InGaNAs (R3m, rhombohedral); r2SCAN+D4; average volume per atom 18.9 Å3/atom
ordered Cs$_{0.25}$K$_{0.25}$Rb$_{0.5}$MgP (I4mm, tetragonal), +1% biaxial strain in the (100) plane; PBE0; calculated E$_g$ (direct) 2.864 eV
YGa$_2$Ge$_2$ (P$\bar{3}$m1, trigonal), on the lattice of YAl2Ge2; DFT (PBEsol); basal-plane resistivity due to electron-phonon scattering at room temperature 26.29 uOhm cm; phonon contribution to the c-axis resistivity at room temperature 56.81 uOhm cm; λ$_{ep}$ 0.585; electronic mean free path ℓ at room temperature 5.996 nm
RuMo2Al (Ama2); WC (remark: doubtful: it includes the strain energy of another functional's geometry); E$_f$ -0.19 eV per atom
Ca6ZrSe8 (Fm-3m); DFT (PBEsol) (remark: without LO-TO splitting); top zone-centre optical mode 261 1/cm
CdInAsS (R3m, rhombohedral); mBJ; electron band mass 0.12 m0
Cu2AgZn (P4/mmm); HSE06 hybrid DFT (remark: doubtful: it relaxed to a cell whose proportions differ from the given one's by over 8%); average volume per atom 14.0 Å3/atom
Ca$_2$MgNBi (P4/mmm, tetragonal); WC; E$_f$ -0.94 eV per atom
LaCrO3 (R-3c); DFT (PBEsol) (remark: not the ground state); E$_f$ -2.82 eV per atom; vs observed: LaCrO3 (Pnma): formation enthalpy -1536 kJ/mol (298.15 K, from solid-state cell emf measured at 875-1175 K)
Sc$_2$HfInC (P4/mmm, tetragonal); HSE06 hybrid DFT (remark: without LO-TO splitting); top zone-centre optical mode 554 1/cm
Ti$_3$TaIr$_2$ (Cmmm, orthorhombic); BLYP; electronic DOS in a window of about ±0.2 eV centered on the Fermi energy 0.591 states/eV per atom
GaTaO$_4$ (F$\bar{4}$3m, cubic); MACE-MPA-0+D3(BJ) (machine-learned potential) (remark: without LO-TO splitting); top zone-centre optical mode 950 1/cm
ScAl$_2$N$_3$ (I$\bar{4}$m2, tetragonal), -1.5% uniaxial strain along [100]; DFT (PBEsol) (remark: without LO-TO splitting); top zone-centre optical mode 755 1/cm
Tl2AgBiCl6 (Fm-3m); r2SCAN meta-GGA; electron band mass 0.39 m0
RuSi (P2$_1$/c, monoclinic); MS1; average volume per atom 12.8 Å3/atom
VSe$_2$ (R3m, rhombohedral), at 3 GPa; MGGAC; maximum spin magnetic moment on a single atom 1.131 μ_B
ordered AgGaS$_{1.5}$Te$_{0.5}$ (C2, monoclinic), +1.5% biaxial strain in the (001) plane; HSE06 hybrid DFT; average volume per atom 24.2 Å3/atom
KBr$_2$ (C2/m, monoclinic), +4.5% biaxial strain in the (100) plane, other dimensions held; AM05 (remark: without LO-TO splitting); top zone-centre optical mode 202 1/cm
MoWO6 (P4/n); DFT (PBEsol) (remark: doubtful); ⟨ε$_∞$⟩ 7.753; mean long-wavelength refractive index 2.784
Zn$_2$OS (I$\bar{4}$2d, tetragonal); DFT (PBEsol); hole effective mass m$_h$* harmonically averaged over directions 0.429 m0; polycrystalline shear modulus in the Voigt-Reuss-Hill approximation 36.41 GPa; Young's modulus E in the Hill approximation 98.19 GPa; elastic tensor component C$_{11}$ 132.5 GPa; elastic tensor component C$_{12}$ 93.24 GPa
D022 VPt3 (I4/mmm), +3% biaxial strain in the (100) plane, other dimensions held; HSE06 hybrid DFT; electronic DOS in a window of about ±0.2 eV centered on the Fermi energy 0.627 states/eV per atom; spin polarisation near the Fermi level 49.24 %; maximum spin magnetic moment on a single atom 2.054 μ_B; strain energy E$_s$ 37.47 meV/atom; average in-plane stress (tensile positive) 12.47 GPa; vs observed: unstrained VPt3 (phase not stated): ordered moment 1 μB (for V, 1.7 K, atomically ordered)
Mg$_2$CoSn (P6$_3$/mmc, hexagonal), -2% uniaxial strain along [11-20]; r2SCAN+rVV10; average volume per atom 17.8 Å3/atom
NaBiS2 (Pm); HSE06 hybrid DFT; calculated E$_g$ (direct) 0.665 eV; vs observed: NaBiS2 (alloy, Fm-3m): band gap 1.4 eV (nanostructure, optical absorption)
SrAg$_2$GaGe (I4mm, tetragonal); DFT (PBEsol); elastic tensor component C$_{33}$ 111.7 GPa; elastic tensor component C$_{44}$ 35.19 GPa; isotropic Poisson ratio (VRH) 0.307; polycrystalline longitudinal sound velocity 3.964 km s⁻¹; speed of sound (shear waves, polycrystal) 2.090 km s⁻¹; Θ$_D$ (elastic) 252.4 K
WTaRh$_6$ (P$\bar{6}$m2, hexagonal); HSE12; electronic DOS in a window of about ±0.2 eV centered on the Fermi energy 0.443 states/eV per atom
GeNb2GaSb2 (P-4m2); DFT (PBEsol); K$_0$ 137 GPa
In$_4$AlAsBi$_4$ (R3m, rhombohedral); r2SCAN meta-GGA; density 6.596 g cm⁻³; mean nearest-neighbour distance 2.791 Å; lattice constant a 4.634 Å; unit-cell edge length c 56.74 Å; mean distance d$_{avg}$ of the 4 nearest atoms from the Bi site 2.865 Å
CaZnBr2 (R-3m); r2SCAN meta-GGA; ⟨ε$_∞$⟩ 3.052; mean long-wavelength refractive index 1.747; double refraction (n$_e$ − n$_o$) -0.160
TiPdCuIn (F$\bar{4}$3m, cubic); PET-OMat-S (machine-learned potential); polycrystalline shear modulus in the Voigt-Reuss-Hill approximation 32.29 GPa; Young's modulus E in the Hill approximation 89.29 GPa; elastic tensor component C$_{11}$ 139.3 GPa; elastic tensor component C$_{12}$ 120.5 GPa; elastic tensor component C$_{44}$ 68.89 GPa; isotropic Poisson ratio (VRH) 0.383
Fe$_7$Ga (Fm$\bar{3}$m, cubic); DFT (PBEsol) (remark: doubtful: the cell isn't fully relaxed); electronic DOS in a window of about ±0.2 eV centered on the Fermi energy 1.431 states/eV per atom; spin polarisation near the Fermi level 14.74 %; polycrystalline shear modulus in the Voigt-Reuss-Hill approximation 65.95 GPa; Young's modulus E in the Hill approximation 155.5 GPa; elastic tensor component C$_{11}$ 121.5 GPa; elastic tensor component C$_{12}$ 60.22 GPa
In2PdNi (P4/mmm), on the lattice of Mg2PdNi; SCAN; electronic DOS in a window of about ±0.2 eV centered on the Fermi energy 0.366 states/eV per atom; Fermi velocity averaged over the Fermi surface 8.340 10⁵ m/s; maximum spin magnetic moment on a single atom 0.000 μ_B
Ge$_5$C$_3$ (Cm, monoclinic); DFT (PBEsol); wavenumber of the lowest-lying optical phonon at the Brillouin zone centre (negative if imaginary) 77.23 1/cm